Computed values

r2SCAN meta-GGA predicts that Cs2NaLaAs2 in Ibam has a V/N of 39 A^3/atom.
HSEsol gives stannite Cu2ZnGeSe4 in I-42m a V/N of 21 A^3/atom. Experimentally, it has a volume of 21.73 Å³/atom (diffraction).
r2SCAN+U gives Li3Fe6O10 in P1 a V/N of 10 A^3/atom.
DFT (PBE) gives YCo2B2 in P-1 (no spin) a V/N of 12 A^3/atom. In experiments on YCo2B2 (I4/mmm), the volume is 11.84 Å³/atom (diffraction).